Calculated properties

Crystal	Space group	System	Functional	Remark	Result	measured
AlCu	P21/m	-	DFT-r2SCAN	-	formation energy -0.19 eV/atom	AlCu (C2/m): formation enthalpy -9.8 kcal/mol, or -0.212 eV/atom (298 K)
C3FeLa3(0 0 1) slab	#63	5.4 Å thick film	DFT-PBEsol	-	work function 2.50 eV	-
TiMnO4	P21/c	neutral Ti vacancy, 36-atom cell	rMS-RPBEl	-	net spin moment of the cell 4 μB; largest spin moment on one atom 2.626 μB	-
β-O7Si2Y2	-	Hf_{Y}, 1 in every 6 substituted	DFT-HSE06	-	theoretical widest gap near the Fermi level 5.303 eV; theoretical gap between filled and empty levels 1.012 eV; net spin moment of the cell 1 μB; largest spin moment on one atom 0.595 μB	-
MgSe3TeZn3	#156	-	PET-OMAD-S (machine-learned potential)	-	bulk modulus 54 GPa	-
F6MgSn(11-20) slab	#148	10.6 Å thick film	DFT-PBEsol	-	surface energy 0.69 J/m2	-
InMg5Pd	#123	Hg_{In}, 1 in every 4 substituted	OFR2	doubtful: it includes the strain energy of another functional's geometry	substitution energy -0.10 eV	-
beta-O3Te	-	vanadium substitutional on Te, 1 in every 8 substituted	DFT-PBEsol	-	theoretical widest gap near the Fermi level 1.486 eV; theoretical gap between filled and empty levels 0.000 eV	undoped O3Te (R-3c): band gap 3.1 eV (reanalysis of a published diffuse reflectance spectrum)
Al4As6BIn	#156	Sn_{In}, 1 in every 4 substituted	DFT-HSE06	-	substitution energy 1.22 eV	-
AgPd3Te(0 1 0) slab	#11	9.4 Å thick film	r2SCAN+SOC	doubtful: it includes the strain energy of another functional's geometry	surface energy 0.79 J/m2	-
YInSe3	P21/m	(010) surface, 14.5 Å film	DFT-HSE06	-	electron affinity 3.39 eV	-
CuMnPt3(1 1 0) slab	#63	7.6 Å thick film	HSE12s	not the ground state	theoretical band gap 0.00 eV	-
Pt5RhTa6(0 0 1) slab	#71	11.8 Å thick film	SCAN+rVV10	doubtful: it includes the strain energy of another functional's geometry	surface energy 3.18 J/m2	-
Al3Pd2PtZr3	#189	-	PET-OMat-S (machine-learned potential)	doubtful: it relaxed to a cell whose proportions differ from the given one's by over 8%	bulk modulus 138 GPa	-
AlMo4S8(0 0 1) slab	#119	9.7 Å thick film	DFT-r2SCAN	-	largest spin moment on one atom 0.228 μB	-
NbTiZn4	#216	Cu_{Zn}, 1 in every 16 substituted	DFT-r2SCAN	-	spin polarisation near the Fermi level -26.25 %; net spin moment of the cell 6.921 μB; largest spin moment on one atom 1.086 μB	-
ClGa	#12	two-dimensional crystal, N = 3 layers	r2SCAN+D3(BJ)	-	mean distance to the nearest neighbour 2.400 Å; height between the outermost atoms 14.41 Å; mean spacing of the layers 5.518 Å	-
Ag2Rh2Pt5	Imm2	-	PET-OMAD-S (machine-learned potential)	-	transverse speed of sound in a polycrystal 2.053 km/s; elastic Debye temperature 279.2 K	-
Co3FePd2	#164	-	HSEsol	-	theoretical band gap 0.00 eV	-
SSnTe	#5	-	DFT-PBEsol	doubtful: it relaxed to a cell whose proportions differ from the given one's by over 8%	theoretical widest gap near the Fermi level 0.544 eV; theoretical gap between filled and empty levels 0.544 eV	-
CaMn2O6Sn	#146	-	DFT-r2SCAN	-	theoretical widest gap near the Fermi level 0.663 eV; theoretical gap between filled and empty levels 0.515 eV	-
Ba2CaTaO6	C2/m	-	DFT-PBEsol	-	volume 15.0 Å³/atom	-
Se3Te4Y8Zn	#166	Te_{i}^{0}, 32-atom simulation cell	HISS	-	density of states within about 0.4 eV of the Fermi level 0.374 states/eV per atom	-
InNi3Se2Sn	#166	-	GAM	-	density of states within about 0.4 eV of the Fermi level 0.551 states/eV per atom	-
Sn4Sb3AsS2Te8	Cm	-	GW (G0W0@PBE)	-	theoretical band gap 0.18 eV	-
TaW3Mo2N6	P3m1	-	r2SCAN+D3(BJ)	-	density of states within about 0.4 eV of the Fermi level 0.635 states/eV per atom	-
InZr3	-	(0001) slab, roughly 10 Å in thickness, outermost In sites occupied by Pb	DFT-HSE06	-	work function 4.08 eV	-
Ba4Cu3O6Se	#229	Se_{Cu}^{0}, 28-atom simulation cell	PBEsol+DMFT	-	largest lasting moment of a d shell in the paramagnet 0.337 μB; largest instantaneous moment of a d shell 0.878 μB	-
Ag4Hf2S4SeTe	#8	-	DFT-HSE06	-	volume 24.4 Å³/atom	-
KLiO	Cmce	(001) surface, 12.8 Å film	HISS	-	theoretical band gap 3.87 eV	-
Al2Pd8Sb(1 0 0) slab	#12	6.6 Å thick film	BEEF-vdW	-	work function 4.74 eV	-
Pd2Pt4V(1 0 0) slab	#12	8.6 Å thick film	DFT-HSE06	-	density of states within about 0.2 eV of the Fermi level 0.683 states/eV per atom	-